First-principles data

Crystal & Symmetry & System & Theory & Result & measured \\
\hline
intermetallic VNb & #74 & - & DFT (r2SCAN) & a 4.457 Å; unit-cell edge length b 4.466 Å; c-axis length 6.306 Å; mass density 7.611 g/cm³; mean distance to the closest neighbouring atom 2.730 Å; mean separation ⟨d⟩ between vanadium and its 8 closest neighbors 2.732 Å & - \\
intermetallic WPt₅ & #155 & - & DFT (r2SCAN) & a 4.815 Å; c-axis length 13.66 Å; mass density 21.05 g/cm³; mean distance to the closest neighbouring atom 2.772 Å & - \\
palladium selenide Pd₄Se & #114 & (001) in-plane biaxial strain of -2% & DFT (r2SCAN) & a 5.167 Å; c-axis length 5.872 Å; mass density 10.69 g/cm³; mean distance to the closest neighbouring atom 2.443 Å; shortest Se–X distance (X in the first shell) 2.443 Å; maximum first-shell Se–neighbour separation r_max 2.531 Å & unstrained Pd4Se (P-421c): a = 5.23, c = 5.646 Å, density = 10.74 g/cm³ (pycnometry) \\
BaGeAs₂O₈ & #12 & - & DFT (r2SCAN) & a 8.106 Å; unit-cell edge length b 5.324 Å; c-axis length 7.813 Å; mass density 4.823 g/cm³; cell angle beta (conventional cell) 94.98 deg; shortest Ge–X distance (X in the first shell) 1.845 Å & - \\
Mg₂Cd₃S₃Se₂ & #160 & (0001) in-plane biaxial strain of -3% & hybrid DFT (HSE06) & a 4.046 Å; c-axis length 52.50 Å; mass density 4.284 g/cm³; mean distance to the closest neighbouring atom 2.515 Å; shortest Se–X distance (X in the first shell) 2.567 Å; maximum first-shell Se–neighbour separation r_max 2.628 Å & - \\
osmium ruthenium arsenide OsRuAs₄ & #10 & - & DFT (r2SCAN) & a 5.427 Å; unit-cell edge length b 3.023 Å; c-axis length 6.207 Å; mass density 9.635 g/cm³; mean distance to the closest neighbouring atom 2.456 Å; cell angle beta (conventional cell) 90.07 deg & - \\
wurtzite BeS & P63mc & - & DFT (r2SCAN) & a 3.434 Å; c-axis length 5.661 Å; mass density 2.359 g/cm³; mean distance to the closest neighbouring atom 2.107 Å; minimum pair distance r_min around Be sites 2.107 Å & BeS (ZnS type, F-43m): density = 2.36 g/cm³ \\
theta-MnN & I4/mmm & - & DFT (r2SCAN) & a 2.976 Å; c-axis length 4.145 Å; mass density 6.236 g/cm³; mean distance to the closest neighbouring atom 2.073 Å; shortest Mn–X distance (X in the first shell) 2.073 Å; maximum first-shell Mn–neighbour separation r_max 2.105 Å & a = 2.994, c = 4.175 Å (synchrotron powder X-ray diffraction) \\
1T-vanadium ditelluride & #164 & (0001) in-plane biaxial strain of -3% & r2SCAN+D3(BJ) & a 3.587 Å; c-axis length 6.869 Å; mass density 6.643 g/cm³; mean distance to the closest neighbouring atom 2.699 Å; shortest Te–X distance (X in the first shell) 2.699 Å; maximum first-shell Te–neighbour separation r_max 2.699 Å & unstrained VTe2 (CdI2 type, P-3m1): a = 3.689, c = 6.405 Å \\
CuSi₂P₃ & #44 & under 6 GPa pressure & DFT (r2SCAN) & a 3.622 Å; unit-cell edge length b 10.85 Å; c-axis length 5.169 Å; mass density 3.478 g/cm³; mean distance to the closest neighbouring atom 2.198 Å; shortest Cu–X distance (X in the first shell) 2.216 Å & - \\
intermetallic La₃AuGa₂ & #123 & (001) in-plane biaxial strain of -1.5% & DFT (r2SCAN) & a 3.644 Å; c-axis length 12.01 Å; mass density 7.843 g/cm³; mean distance to the closest neighbouring atom 3.249 Å; shortest Ga–X distance (X in the first shell) 3.235 Å; maximum first-shell Ga–neighbour separation r_max 3.294 Å & - \\
BaZrO3 & I4/mcm & +1.5% biaxial strain in the (001) plane & DFT (PBEsol) & a 5.986 Å; c-axis length 8.312 Å; mass density 6.168 g/cm³; mean distance to the closest neighbouring atom 2.258 Å; shortest Zr–X distance (X in the first shell) 2.078 Å; maximum first-shell Zr–neighbour separation r_max 2.118 Å & unstrained BaZrO3 (cubic perovskite, Pm-3m): density = 6.23 g/cm³ (theoretical density) \\
Al3PAsSb & C2221 & at 4.5 GPa & DFT (r2SCAN) & a 5.679 Å; unit-cell edge length b 16.92 Å; c-axis length 5.669 Å; mass density 3.762 g/cm³; mean distance to the closest neighbouring atom 2.400 Å; shortest As–X distance (X in the first shell) 2.428 Å & - \\
titanium iridium cobalt germanide TiIrCoGe & #119 & +2% uniaxial strain parallel to [001] & DFT (r2SCAN) & a 3.849 Å; c-axis length 7.231 Å; mass density 11.52 g/cm³; mean distance to the closest neighbouring atom 2.640 Å; shortest Ti–X distance (X in the first shell) 2.640 Å; maximum first-shell Ti–neighbour separation r_max 2.722 Å & - \\
MgCdHgSeTe₂ & #1 & - & hybrid DFT (HSE06) & a 14.94 Å; unit-cell edge length b 4.522 Å; c-axis length 6.344 Å; mass density 5.742 g/cm³; mean distance to the closest neighbouring atom 2.702 Å; mean separation ⟨d⟩ between cadmium and its 4 closest neighbors 2.789 Å & - \\
CdI2-type titanium ditelluride & - & - & r2SCAN+D3(BJ) & a 3.781 Å; c-axis length 6.538 Å; mass density 6.218 g/cm³; mean distance to the closest neighbouring atom 2.760 Å; shortest Ti–X distance (X in the first shell) 2.760 Å; maximum first-shell Ti–neighbour separation r_max 2.760 Å & a = 3.79, c = 6.45 Å (CdI2 type), density = 6.28 g/cm³ \\
alpha-Rh₂As & - & - & DFT (r2SCAN) & a 5.691 Å; mass density 10.12 g/cm³; mean distance to the closest neighbouring atom 2.464 Å & a = 5.674 Å (α, anti-CaF2 type (C1)) \\
Ga3PSb2 & P3m1 & at 2 GPa & DFT (r2SCAN) & a 4.139 Å; c-axis length 10.16 Å; mass density 5.330 g/cm³; mean distance to the closest neighbouring atom 2.481 Å; shortest Ga–X distance (X in the first shell) 2.342 Å; maximum first-shell Ga–neighbour separation r_max 2.629 Å & - \\
intermetallic TaAu₅ & #12 & under 12 GPa pressure & DFT (r2SCAN) & a 12.16 Å; unit-cell edge length b 2.831 Å; c-axis length 5.943 Å; mass density 19.52 g/cm³; mean distance to the closest neighbouring atom 2.805 Å; shortest Au–X distance (X in the first shell) 2.792 Å & - \\
intermetallic TaVMn₂ & #65 & - & DFT (r2SCAN) & a 4.178 Å; unit-cell edge length b 4.186 Å; c-axis length 5.911 Å; mass density 10.98 g/cm³; mean distance to the closest neighbouring atom 2.538 Å; mean separation ⟨d⟩ between tantalum and its 14 closest neighbors 2.756 Å & - \\
YVOSe2 & C2/m & - & DFT (r2SCAN) & a 11.59 Å; unit-cell edge length b 3.682 Å; c-axis length 8.467 Å; mass density 5.777 g/cm³; mean distance to the closest neighbouring atom 2.331 Å; cell angle beta (conventional cell) 93.54 deg & - \\
intermetallic Sr₂IrCd & #8 & (001) in-plane biaxial strain of +1.5% & DFT (PBEsol) & a 8.066 Å; unit-cell edge length b 4.650 Å; c-axis length 7.842 Å; mass density 5.768 g/cm³; mean distance to the closest neighbouring atom 2.973 Å; shortest Ir–X distance (X in the first shell) 2.687 Å & - \\
InAlCl6 & C2 & +0.5% biaxial strain in the (001) plane & HSE06+D3 & a 6.256 Å; unit-cell edge length b 10.83 Å; c-axis length 6.383 Å; mass density 2.875 g/cm³; mean distance to the closest neighbouring atom 2.356 Å; shortest Cl–X distance (X in the first shell) 2.328 Å & - \\
Hg₂ZnSeTe₂ & #44 & under 4.5 GPa pressure & DFT (r2SCAN) & a 4.302 Å; unit-cell edge length b 4.338 Å; c-axis length 18.38 Å; mass density 7.756 g/cm³; mean distance to the closest neighbouring atom 2.604 Å; shortest Se–X distance (X in the first shell) 2.459 Å & - \\